{"compound": "TlCu2InCl6", "space_group": "R-3", "method": "HSE06", "calculated band gap [eV]": 2.91}
{"compound": "N6 Si1 W5", "space_group": "P3m1", "method": "HSE06", "density of states within about 0.4 eV of the Fermi level [states/eV per atom]": 0.408}
{"compound": "IrAlO4", "space_group": "Pmmn", "method": "AM05", "remark": "doubtful: it includes the strain energy of another functional's geometry", "energy relative to the I41md order [meV/atom]": 2.974}
{"compound": "C2 Cu1 N3", "space_group": "Cmcm", "system": "[001]–[100] shear strain: +2.4%", "method": "rev-vdW-DF2", "mean electron mass [electron masses]": 0.38}
{"compound": "Co1 Ga5 Y1", "space_group": "P4/mmm", "method": "r2SCAN", "lattice constant a [Å]": 4.184, "lattice constant c [Å]": 6.758, "density [g/cm³]": 6.969, "mean distance to the nearest neighbour [Å]": 2.593, "shortest distance from Y to its first shell of neighbours [Å]": 2.958, "longest distance from Y to its first shell of neighbours [Å]": 2.970, "experiment": "a = 4.213, c = 6.793 Å (HoCoGa5-type tetragonal, single crystal, 296 K, single-crystal X-ray diffraction)"}
{"compound": "Mg1 Pb1 Se3 Sn1", "space_group": "Imm2", "method": "r2SCAN", "energy of formation [eV per atom]": -0.80}
{"compound": "C12H10As2Te2", "space_group": "P1", "method": "r²SCAN+D3(BJ)-ATM+SOC", "hole mass (harmonic mean over directions) [m_e]": 0.866}
{"compound": "Al3 Ga3 N5 P1", "space_group": "Pmm2", "method": "r2SCAN", "longest distance from Ga to its first shell of neighbours [Å]": 1.991}